When Cd<sub>2</sub>HgS<sub>3</sub> (space group #44) (-0.75% biaxial strain in the (001) plane) is calculated with Stillinger-Weber (force field), the energy relative to the unstrained cell is 0.948 meV/atom and the mean in-plane stress, positive in tension is -0.819 GPa.

We ran WC on an atomically thin sheet of GaCl<sub>3</sub> (remark: doubtful: it includes the strain energy of another functional's geometry) and found that its formation energy is -1.14 eV per atom.

When BiCu3S3 (space group R-3) (-0.8% biaxial strain in the (0001) plane) is calculated with DFT-PBEsol, the energy relative to the unstrained cell is 1.014 meV/atom and the mean in-plane stress, positive in tension is -1.052 GPa.

When Ti<sub>5</sub>Sn<sub>3</sub> (space group #193) is calculated with BLYP, the formation energy is -0.17 eV per atom.

When ordered IrPtGe<sub>0.5</sub>Si<sub>1.5</sub> (space group #6) is calculated with PET-OMat-S (machine-learned potential), the bulk modulus is 181 GPa.

We ran HSE06@PBE on CaPbF<sub>4</sub> (space group #166) (+2% biaxial strain in the (0001) plane) and found that its calculated band gap is 5.93 eV.

We ran revPBE on spinel In<sub>2</sub>ZnO<sub>4</sub> and found that its calculated smallest direct gap is 1.265 eV.

We ran PBE+U on Ba3ScFeO6 (space group R-3c) and found that its formation energy is -2.96 eV per atom.

When cubic perovskite PbGeO<sub>3</sub> is calculated with DFT (LDA), the bulk modulus is 198 GPa. As measured, it has a bulk modulus of 196 GPa (powder, Birch-Murnaghan fit to diamond-anvil-cell P-V data).

When θ-Ni2Si (space group P63/mmc) is calculated with revPBE, the density of states within about 0.2 eV of the Fermi level is 0.557 states/eV per atom.

We ran PBE+D3(BJ) on SiS<sub>2</sub> (space group #14) (+0.5% biaxial strain in the (100) plane) (remark: without LO-TO splitting) and found that its highest zone-center phonon frequency is 590 cm⁻¹. When unstrained SiS2 (bulk chain structure of edge-sharing tetrahedra, Ibam) is measured, the highest zone-centre phonon is 630 cm⁻¹ (Raman).

We ran LAK on HfTi2O6 (space group C2) and found that its calculated band gap is 4.35 eV.